{"formula": "monoclinic scandium hafnium nitride (ScHf₅N₆)", "sg": "C2/m", "case": "P = 4 GPa", "xc": "HSE06 hybrid DFT", "density of states within about 0.4 eV of the Fermi level [states/eV per atom]": 0.216}
{"formula": "TaNbO5", "sg": "Pm", "case": "+1.6% biaxial strain in the (001) plane", "xc": "r2SCAN meta-GGA", "remark": "doubtful", "hole mass (harmonic mean over directions) [m_e]": 2.174, "energy relative to the unstrained cell [meV/atom]": 10.01}
{"formula": "trigonal WV₂Se₄Te₂", "sg": "P3m1", "case": "FM spin arrangement", "xc": "rev-vdW-DF2", "density of states within about 0.2 eV of the Fermi level [states/eV per atom]": 0.463, "spin polarisation near the Fermi level [%]": -36.80, "largest spin moment on one atom [μB]": 0.898}
{"formula": "tetragonal Cd₄SSe₂Te", "sg": "P4̄m2", "case": "-1% [001] uniaxial strain", "xc": "DFT (PBEsol)", "hole mass (harmonic mean over directions) [m_e]": 0.149, "energy relative to the unstrained cell [meV/atom]": 0.235, "uniaxial stress, positive in tension [GPa]": -0.229}
{"formula": "monoclinic HfGeO₄", "sg": "C2/m", "xc": "r2SCAN meta-GGA", "hole mass (harmonic mean over directions) [m_e]": 2.301, "median energy of the optical transitions [eV]": 10.07}
{"formula": "trigonal NbPt₃S₃Se₅", "sg": "P3m1", "case": "[0001] axis strained by +2.25%, remaining dimensions unchanged", "xc": "GFN1-xTB (tight binding)", "remark": "doubtful: this method may have relaxed the cell to another structure than the given one", "density of states within about 0.4 eV of the Fermi level [states/eV per atom]": 0.850, "energy relative to the unstrained cell [meV/atom]": 5.890, "uniaxial stress, positive in tension [GPa]": 4.382}
{"formula": "rhombohedral ordered RuSi₀.₇₅Ge₀.₂₅", "sg": "R3", "case": "+1.2% [11̄00] uniaxial strain", "xc": "DFT (PBEsol)", "energy relative to the unstrained cell [meV/atom]": 1.568, "uniaxial stress, positive in tension [GPa]": 3.220}
{"formula": "triclinic C₈H₂₀Cu₂I₂N₄S₄", "sg": "P1̄", "case": "P = 2 GPa", "xc": "DD-RSH-CAM", "calculated smallest direct gap [eV]": 4.553}
{"formula": "β-Co", "case": "moments aligned ↑↑↓↓", "xc": "WC", "net magnetic moment [μB/atom]": 0.0, "experiment": "Co (fcc, Fm-3m): saturation moment per atom = 1.75 μB"}
{"formula": "rhombohedral iron indium silicide (Fe₆InSi)", "sg": "R3̄m", "case": "at the lattice parameters of Fe₆AlSi", "xc": "DFT-LDA", "calculated band gap [eV]": 0.0}
{"formula": "orthorhombic iron gold silicide (Fe₂Au₅Si)", "sg": "Pbam", "xc": "HISS", "remark": "not the ground state", "calculated band gap [eV]": 0.0}
{"formula": "Pu2C3-type Y₂C₃", "xc": "r2SCAN meta-GGA", "volume [Å³/atom]": 14}
{"formula": "rhombohedral cesium thulium sulfide (CsTmS₂)", "sg": "R3̄m", "case": "-1% (0001) biaxial strain", "xc": "SevenNet-l3i5 (machine-learned potential)", "energy relative to the unstrained cell [meV/atom]": 1.550, "mean in-plane stress, positive in tension [GPa]": -0.879}
{"formula": "trigonal CsPdO₆I", "sg": "P312", "xc": "DFT (PBEsol)", "remark": "doubtful", "hole mass (harmonic mean over directions) [m_e]": 4.874}
{"formula": "orthorhombic Ag₂MgSiS₄", "sg": "Pmn2₁", "xc": "PET-OMAD-S (machine-learned potential)", "bulk modulus [GPa]": 61}
{"formula": "orthorhombic vanadium copper carbide (V₅CuC₂)", "sg": "Immm", "xc": "r2SCAN meta-GGA", "density [g/cm³]": 6.398, "mean distance to the nearest neighbour [Å]": 2.148, "lattice constant a [Å]": 3.089, "lattice constant b [Å]": 5.301, "lattice constant c [Å]": 10.85, "mean distance from the Cu site to its 10 nearest neighbours [Å]": 2.633}
{"formula": "monoclinic In₂Ga₃P₄Sb", "sg": "Cm", "xc": "PET-MAD-S 1.6 (machine-learned potential)", "elastic Debye temperature [K]": 323.1}
{"formula": "monoclinic Ir-Co-Ag-Al compound IrCo₂AgAl₄", "sg": "C2", "xc": "MACE-MPA-0 (machine-learned potential)", "shear modulus (Hill average) [GPa]": 57.72, "Young's modulus (Hill average) [GPa]": 154.8, "highest zone-centre vibration of the computed cell [cm⁻¹]": 343.8, "energy relative to the R-3m order [meV/atom]": -3.596, "Poisson's ratio (Hill average)": 0.341, "longitudinal speed of sound in a polycrystal [km/s]": 5.394}
{"formula": "Cs2PbF6", "sg": "Fm-3m", "case": "on the lattice of Cs2SnF6", "xc": "DFT-LDA", "mean electron effective mass [m_e]": 1.00}
{"formula": "N-Nb₂O₅", "sg": "C2/m", "case": "+2% (001) biaxial strain", "xc": "DFT-LDA", "calculated smallest direct gap [eV]": 1.984, "experiment": "unstrained Nb2O5 (orthorhombic, Pbam): band gap = 3.5 eV"}
{"formula": "trigonal Hf-Ta-Fe compound HfTaFe₄", "sg": "P3̄m1", "xc": "r2SCAN meta-GGA", "elastic Debye temperature [K]": 397.9}
{"formula": "orthorhombic Mn-Fe-Pt-Ni compound MnFePt₂Ni₄", "sg": "Pmm2", "xc": "r2SCAN meta-GGA", "formation energy [eV/atom]": -0.3}
{"formula": "Mg5HgS4Se2", "sg": "P3m1", "case": "-4.5% biaxial strain in the (11-20) plane", "xc": "MACE-MPA-0 (machine-learned potential)", "energy relative to the unstrained cell [meV/atom]": 19.27, "mean in-plane stress, positive in tension [GPa]": -2.480}
{"formula": "Cu2HgSnS4", "sg": "I-42m", "case": "at 2 GPa", "xc": "HSE06 hybrid DFT", "calculated smallest direct gap [eV]": 0.787, "median energy of the optical transitions [eV]": 4.728, "experiment": "Cu2HgSnS4 (I-42m) at ambient pressure: band gap = 0.9 eV (powder, diffuse reflectance)"}
{"formula": "monoclinic C₅H₈Te₃", "sg": "C2/c", "xc": "r2SCAN+D4", "remark": "doubtful: it includes the strain energy of another functional's geometry", "formation energy [eV/atom]": 0.1}
{"formula": "tetragonal Mg-Rh-Ag compound Mg₅RhAg", "sg": "P4/mmm", "xc": "HSE12s", "density of states within about 0.2 eV of the Fermi level [states/eV per atom]": 0.351, "shear modulus (Hill average) [GPa]": 20.92, "Young's modulus (Hill average) [GPa]": 55.89, "elastic constant C11 [GPa]": 95.83, "elastic constant C12 [GPa]": 29.52, "elastic constant C13 [GPa]": 47.84}
{"formula": "trigonal strontium lead telluride (SrPb₂Te₃)", "sg": "P3̄m1", "xc": "SCAN", "formation energy [eV/atom]": -0.9}
{"formula": "tetragonal gadolinium zirconium antimonide (GdZrSb)", "sg": "I4/mmm", "case": "P = 4 GPa", "xc": "PET-OMat-S (machine-learned potential)", "volume [Å³/atom]": 25}
{"formula": "monoclinic Ir-Ag-Cu compound IrAgCu₂", "sg": "P2/m", "xc": "PBEsol+SOC", "density of states within about 0.2 eV of the Fermi level [states/eV per atom]": 0.642}
{"formula": "CuAgAl2S2Te2", "sg": "C2", "case": "P1 order with 50% unlike pairs", "xc": "r2SCAN meta-GGA", "volume [Å³/atom]": 24}
{"formula": "rhombohedral strontium gold nitride (Sr₈AuN₄)", "sg": "R3̄m", "xc": "r2SCAN meta-GGA", "formation energy [eV/atom]": -0.7}
{"formula": "hexagonal SrNiO₃", "sg": "P6₃/mmc", "case": "-1.5% [11̄00] uniaxial strain", "xc": "r2SCAN meta-GGA", "volume [Å³/atom]": 12}